According to DFT-r2SCAN, BaTi2O5 (space group C2/m) ((001)-plane biaxial strain: +1.5%) has a conduction-band effective mass of 0.96 m_e.
At the PET-OMat-S (machine-learned potential) level, InGa2PAs2 (space group Imm2) shows a K0 of 60 GPa.
According to GLLB-SC, CdZn2Se3 (space group P3m1) (ε_[11-20] = +0.5%, uniaxial) has a directionally averaged hole effective mass (harmonic mean) of 0.350 m_e.
Experimentally, Ni4B3 (C2/c) has a density of 7.43 g/cm³ (monoclinic, theoretical density) and a = 6.428, b = 4.88, c = 7.819 Å (crystal structure refinement, on the paper's own axes). At the DFT-PBEsol level, m-Ni4B3 shows a crystal density of 7.663 g cm⁻³, a mean nearest-neighbour (NN) spacing of 1.969 Å, a cell length a of 6.317 Å, a unit cell dimension b of 4.828 Å, a c-axis length of 7.764 Å and a β (conventional cell) of 102.0 degrees.
At the DFT-PBE level, ordered Ta0.5Nb0.5P (space group C2) shows a formation energy of -1.0 eV/atom.
According to EAM (force field), TiMo (space group Pmm2) has a mean atomic volume of 17 A^3/atom.
At the DFT-PBE level, Ta2Mo2S5Se3 (space group Pm) ((001)-plane biaxial strain: -0.5%) (remark: doubtful) shows a N(E) within ~0.4 eV of EF of 0.460 states/eV per atom.
At the DFT-r2SCAN level, TaTi3Si2Ge2 (space group Pmmm) (ε_[010] = +3%, uniaxial) shows a calculated band gap Eg of 0.0 eV.
Experimentally, HfO2 (P21/c) has a volume of 11.53 Å³/atom (diffraction). According to r2SCAN+D3(BJ)-ATM, rutile HfO2 has a mean atomic volume of 13 A^3/atom.
According to DFT-PBE, cubic perovskite KMgH3 ((001)-plane biaxial strain: -0.75%) has a lowest ω_opt(Γ) (< 0 if imaginary) of 184.3 1/cm.
At the PET-OMat-S (machine-learned potential) level, Co2PtO4 (space group Imma) (remark: not the ground state) shows a mean atomic volume of 11 A^3/atom.
According to PBE+D3(BJ), WMoS3Te (space group P3m1) ((0001)-plane biaxial strain: -1.5%) (remark: without LO-TO splitting) has a highest optical phonon frequency at Γ of 459 1/cm.
According to HSE06@PBE, InGa4AlN6 (space group P3m1) has a calculated lowest direct bandgap of 2.001 eV.
According to PET-OMat-S (machine-learned potential), IrCoSi4 (space group P4/mmm) has a K0 of 168 GPa.
At the DFT-r2SCAN level, Ba6SiGeO10 (space group I-42m) ((110)-plane biaxial strain: +0.5%) shows a calculated band gap Eg of 3.9 eV.
In the lab, GaS (P63/mmc) shows a density of 3.86 g/cm³ (hexagonal (lamellar)) and a = 3.587, c = 15.492 Å (hexagonal). At the PBE+D3(BJ) level, β-GaS shows a crystal density of 3.920 g cm⁻³, a mean nearest-neighbour (NN) spacing of 2.341 Å, a cell length a of 3.591 Å, a c-axis length of 15.45 Å and a mean S-site bond distance (CN = 3) of 2.341 Å.
At the MACE-MPA-0 (machine-learned potential) level, Sn2GeSiO8 (space group Cmmm) shows an isotropic shear modulus μ (Hill approximation) of 116.3 GPa, an E_VRH of 293.7 GPa, a Poisson's ratio (Voigt–Reuss–Hill average) of 0.263, a vL (polycrystal) of 7.722 km/s, an isotropic aggregate VS of 4.381 km/s and a Debye temperature from elastic wave velocities of 659.3 K.
When TaTe2 (C2/m) is measured, the volume is 26.32 Å³/atom (diffraction). At the PBE+D3(BJ) level, 1T-TaTe2 (space group P-3m1) shows a mean atomic volume of 26 A^3/atom.
According to DFT-r2SCAN, RbCuNiF6 (space group C2/c) has a maximum atom-resolved spin moment of 1.750 Bohr magnetons.
At the DFT (LDA) level, Mo4S6SeTe (space group Pm) shows a conduction-band effective mass of 0.71 m_e.
According to DFT-PBE, ordered RuGe0.5Si0.5 (space group Pmc2_1) (remark: doubtful: it includes the strain energy of another functional's geometry) has a formation energy of -0.3 eV/atom.
At the DFT-PBEsol level, Zn3S2Te (space group P3m1) (remark: doubtful: the gap is so narrow that the bands may be inverted) shows a conduction-band effective mass of 0.11 m_e.
At the PBE0@PBE level, Cd5SnS2Se4 (space group P3m1) (lattice fixed to that of Cd5ZnS2Se4) shows a calculated lowest direct bandgap of 2.564 eV.
At the PW91 level, infinite-layer CaCuO2 shows a mean atomic volume of 12 A^3/atom.
According to PET-OMat-S (machine-learned potential), V2Se5 (space group I4/mmm) (P = 2 GPa) has a mean atomic volume of 34 A^3/atom.
According to DFT-PBEsol, ordered Si0.5Ge0.2Sn0.3 (space group R3m) (ε_biax = -4.5% in the (0001) plane, all other strains zero) has a mean nearest-neighbour (NN) spacing of 2.399 Å, a d_min(Si–first shell) of 2.312 Å and a longest Si–X distance (X = first-shell neighbor) of 2.487 Å.
According to DFT-PBE, Zn3Ga2O6 (space group R3m) (+1% biaxial strain in the (0001) plane) has a calculated lowest direct bandgap of 0.866 eV.
According to DFT-PBEsol, HfCd2 (space group P6_3/mmc) has a mean atomic volume of 20 A^3/atom.
According to DFT-PBEsol, NaCl-type SmO (P = 3 GPa) has a magnetic moment per atom of 2.9 Bohr magnetons per atom.
At the DFT-PBE level, Pb2ScBiO6 (space group P4/mmm) (at 1.5 GPa) shows a relative change in volume ΔV/V0 of -1.199 %.
At the DFT (LDA) level, L21 Cu2NiSn shows a N(E) within ~0.2 eV of EF of 0.435 states/eV per atom and an average electron speed at the Fermi level of 7.336 10⁵ m/s.
According to PET-OMat-S (machine-learned potential), Nb3Ti2N5 (space group I4/mmm) has a lowest ω_opt(Γ) (< 0 if imaginary) of 77.71 1/cm.